With DFT-PBEsol, we obtain for CoZnO2 (space group Cm) (-2.25% biaxial strain in the (001) plane, other dimensions held) a N(E) within ~0.4 eV of E<sub>F</sub> of 0.363 states/eV per atom, a max. atomic spin moment m<sub>s</sub> of 2.209 μB, a strain energy E<sub>s</sub> of 12.64 meV atom⁻¹ and an average in-plane stress (σ<sub>xx</sub> + σ<sub>yy</sub>)/2 (tensile > 0) of -7.851 GPa. With DFT-PBE, we obtain for monoclinic InGaO<sub>3</sub> (space group C2/m) (at p = 4 GPa) a volume per atom of 11.8 Å^3/atom. Experimentally, InGaO3 (P63/mmc) at ambient pressure has a volume of 11.42 Å³/atom (diffraction). With PBE+D3(BJ), we obtain for InGa2Al2As5 (space group I-4m2) (+1% biaxial strain in the (001) plane) an effective mass of electrons of 0.05 m_e. Calculations on trigonal GeSSe (space group P3m1) with PBE+D3(BJ) yield a ΔH<sub>f</sub> of -0.24 eV per atom. Calculations on hexagonal niobium diboride with SCAN yield a volume per atom of 9.3 Å^3/atom. With PBE+U, we obtain for monoclinic W<sub>2</sub>NiMnO<sub>8</sub> (space group C2/m) a volume per atom of 14.5 Å^3/atom. With DFT-PBE, we obtain for cubic sodium iodide (NaI) (space group Fm-3m) (-3% axial strain in the [111] direction) an effective mass of electrons of 0.26 m_e. Calculations on a sheet of Ga2Te2ClI (+0.75% biaxial strain in its plane) with PW91 (remark: doubtful) yield an electron affinity (EA) of 4.08 eV. Calculations on orthorhombic Al<sub>4</sub>GaNiMn<sub>2</sub> (space group Pmmm) with PET-OMat-S (machine-learned potential) yield a ΔH<sub>f</sub> of -0.26 eV per atom. With PET-OMat-S (machine-learned potential), we obtain for orthorhombic CsGeClI<sub>2</sub> (space group Pmmm) (remark: without LO-TO splitting) a highest phonon wavenumber at q = 0 (without LO–TO splitting) of 131 cm⁻¹. With DFT-PBE, we obtain for PbMg2Se3 (space group P-3m1) a Θ<sub>D</sub> (elastic) of 271.5 K. Calculations on tetragonal tantalum phosphide (TaP) (space group I4<sub>1</sub>md) (strained +1.12% in shear between [100] and [001]) with PET-OMAD-S (machine-learned potential) (remark: without LO-TO splitting) yield a highest phonon wavenumber at q = 0 (without LO–TO splitting) of 395 cm⁻¹. Measurements on unstrained TaP (non-centrosymmetric body-centred tetragonal (NbAs type), I41md) find a highest zone-centre phonon of 410.9 cm⁻¹ (single crystal, 300 K, polarized micro-Raman). With optB88-vdW, we obtain for trigonal ReMoS<sub>3</sub>Se (space group P3m1) a N(E) within ~0.2 eV of E<sub>F</sub> of 0.409 states/eV per atom. Calculations on cubic Fe<sub>4</sub>ScCa (space group F-43m) with DFT-PBE yield a net magnetic moment μ of 0.91 μ_B/atom. With rigid-ion Morse (force field), we obtain for ZnAl2O4 spinel (space group Fd-3m) (+2.4% biaxial strain in the (001) plane) a strain energy E<sub>s</sub> of 7.129 meV atom⁻¹ and an average in-plane stress (σ<sub>xx</sub> + σ<sub>yy</sub>)/2 (tensile > 0) of 4.967 GPa. Calculations on rhombohedral BiPtSb (space group R3) (-1.5% (0001) biaxial strain) with DFT (r2SCAN) yield a strain perpendicular to the (0001) plane of 1.535 %. With PET-OMAD-S (machine-learned potential), we obtain for hexagonal Ag<sub>2</sub>Ba<sub>2</sub>CSe (space group P-6m2) a ΔH<sub>f</sub> of -0.06 eV per atom. Calculations on tetragonal HgPbS<sub>2</sub> (space group P-4m2) with DFT (r2SCAN) (remark: doubtful) yield a directionally averaged hole effective mass (harmonic mean) of 0.999 m_e. With DFT (LDA), we obtain for tetragonal ordered Mg<sub>0.2</sub>Zn<sub>0.8</sub>O (space group I-4m2) (remark: doubtful: it includes the strain energy of another functional's geometry) a ΔH<sub>f</sub> of -1.96 eV per atom. Calculations on monoclinic SnHfSr<sub>2</sub>O<sub>6</sub> (space group C2/m) (-1% (001) biaxial strain) with HSE06@PBE yield a calculated band-gap energy of 5.73 eV. With WC, we obtain for tetragonal PbSiGe<sub>2</sub> (space group P-4m2) a calculated band-gap energy of 0.00 eV. Calculations on ZrWO5 (space group I4mm) (at 10 GPa) with DFT (LDA) yield a volumetric change of -15.96 %. Calculations on rhombohedral AlGaLa<sub>2</sub>O<sub>6</sub> (space group R-3) with WC (remark: doubtful) yield a directionally averaged hole effective mass (harmonic mean) of 1.637 m_e. Calculations on tetragonal Zn<sub>4</sub>SnS<sub>5</sub> (space group I-4m2) with PET-MAD-S 1.6 (machine-learned potential) yield a volume per atom of 21.8 Å^3/atom.